Simulation summary

LaP2 (space group Fm-3m) was studied in DFT-HSE06, where its cell volume per atom equals 26 Å³/atom. Experimentally, LaP2 (Cc) has a volume of 22.77 Å³/atom (diffraction).

Within PBEsol+D3(BJ)+SOC, C$_{3}$H$_{12}$InN (space group No. 160) (at a pressure of 3 GPa) is found to have a cell volume per atom of 8 Å³/atom.

Pb2CdZnSe4 (space group Pm) was studied in PET-OMat-S (machine-learned potential), where its formation energy from the elements equals -0.5 eV atom⁻¹.

Within DFT-HSE06, Li9Mg2CdO3 (space group P-3m1) (on the lattice of Li9Mg2CoO3) is found to have a theoretical band gap of 0.0 eV.

CaPdBN (space group No. 129) (ε$_{biax}$ = +2% in the (110) plane) was studied in DFT-r2SCAN, where its cell volume per atom equals 14 Å³/atom.

L10-ordered PtFe was studied in DFT-PBEsol (remark: not the ground state), where its lattice constant a equals 2.700 angstrom, its c equals 3.653 angstrom, its theoretical density equals 15.65 g/cm^3 and its mean distance to the closest neighbouring atom equals 2.642 angstrom. Experiment gives it a = 2.719, c = 3.722 Å (CuAu type (L1_0), primitive tetragonal cell, c/a = 1.369). Experiment gives PtFe (tetraferroplatinum, tetragonal, P4/mmm) a density of 15.16 g/cm³.

C$_{8}$H$_{12}$ (space group No. 15) (at a pressure of 4 GPa) was studied in r2SCAN+D3(BJ), where its conduction-band effective mass equals 1.08 m_e.

NaLi$_{5}$O$_{6}$ (space group No. 155) was studied in r2SCAN+D3(BJ) (remark: doubtful: it includes the strain energy of another functional's geometry), where its formation energy from the elements equals -1.5 eV atom⁻¹.